AuCu3-type UPb3 [#221] by PBEsol+SOC -> density of states within about 0.4 eV of the Fermi energy 1.584 states/eV per atom, maximum local spin moment 1.819 μ_B, maximum magnitude of the site-projected orbital moment 2.857 μ_B; vs measured: ordered moment = 1.7 μB (for U, roughly)
In4AlN4Sb [#160], under biaxial strain of +2% in the (0001) plane by PBEsol -> average volume per atom 17.6 A^3/atom
TaSn3SSe7 [#156], under biaxial strain of -0.5% in the (0001) plane by r²SCAN+D3(BJ) -> strain perpendicular to the (0001) plane 0.327 %
FeCoPI, ultrathin sheet, both in-plane lattice constants changed by +2% by optB88-vdW (remark: doubtful) -> vacuum work function 3.25 eV
thortveitite-type In2Si2O7, +2% uniaxial deformation along [001] by PBEsol -> average volume per atom 12.1 A^3/atom; vs measured: unstrained In2Si2O7 (C2/m): volume = 11.89 Å³/atom (300 K, diffraction)
CoSn4 [#125], under biaxial strain of -0.5% in the (001) plane by PBEsol+DMFT -> maximum long-time d-shell magnetic moment in the paramagnetic phase 0.118 μ_B, max. d-shell μ_inst 1.358 μ_B, quasiparticle mass enhancement 1/Z 1.174
Hf2Zr2Pt3Au [#25] by PBEsol -> average volume per atom 18.5 A^3/atom
Mn5Pd [P-62m] by r²SCAN -> density of states within about 0.2 eV of the Fermi energy 1.318 states/eV per atom, modulus of rigidity (Hill average) 86.85 GPa, Young's modulus E in the Hill approximation 236.8 GPa, elastic tensor component C11 377.8 GPa, elastic tensor component C12 281.6 GPa, elastic tensor component C13 190.6 GPa